Calculations on CaMgMo2N6 (P1) with r2SCAN yield a mean atomic volume of 14.0 Å³ per atom.
Calculations on CO2-III (Cmce) (-1.2% uniaxial strain along [100]) with r2SCAN+D3(BJ) yield a mean atomic volume of 13.5 Å³ per atom. As measured, unstrained CO2 (Pa-3) has a volume of 14.82 Å³/atom (150 K, diffraction).
Calculations on CdZn4S2Se3 (#160) ((0001) biaxial strain, ε = -1.2%) with r2SCAN yield a mean atomic volume of 22.2 Å³ per atom.
Calculations on Zr2TiV6Mn3 (Immm) with HSE06 yield a mean atomic volume of 14.0 Å³ per atom.
Calculations on Zr3IrCo2 (P-3m1) with PBEsol yield a mean atomic volume of 16.3 Å³ per atom.
With HSE06, we obtain for Pb2I3Br (#164) a mean atomic volume of 36.7 Å³ per atom.
Calculations on Nb2Ti3S2Se8 (#156) with rev-vdW-DF2 yield a mean atomic volume of 21.0 Å³ per atom.
With rVV10, we obtain for CCl3F3Si (C2/m) a mean atomic volume of 20.2 Å³ per atom. Measurements on it find a volume of 21.24 Å³/atom (diffraction).
Calculations on NpFe2Si2 (#139) ((001) biaxial strain, ε = +1.5%) with MACE-MPA-0 (machine-learned potential) yield a mean atomic volume of 15.3 Å³ per atom.
Calculations on Rb2FeF5 (#123) (-1.5% strain applied along the [001] axis) with HSE06 yield a mean atomic volume of 19.6 Å³ per atom. In experiments on unstrained Rb2FeF5 (Pnma), the volume is 16.48 Å³/atom (diffraction).
With r2SCAN, we obtain for Ti3W2Rh (#139) (I4/mmm chemical order, 67% hetero-pairs) a mean atomic volume of 15.4 Å³ per atom.
With PBEsol, we obtain for Rb2AgCoCl6 (#164) a mean atomic volume of 26.4 Å³ per atom.
Calculations on C6H14N4O4Te2 (#2) with r2SCAN+D3(BJ) yield a mean atomic volume of 11.6 Å³ per atom.
Calculations on TaNb10 (#12) (under 15 GPa) with GFN1-xTB (tight binding) yield a mean atomic volume of 17.1 Å³ per atom.
With rev-vdW-DF2, we obtain for Pb5SnS5Te (#156) ((0001) biaxial strain, ε = -0.5%) a mean atomic volume of 28.0 Å³ per atom.
With EAM (force field), we obtain for NiPd3 (#129) a mean atomic volume of 13.9 Å³ per atom.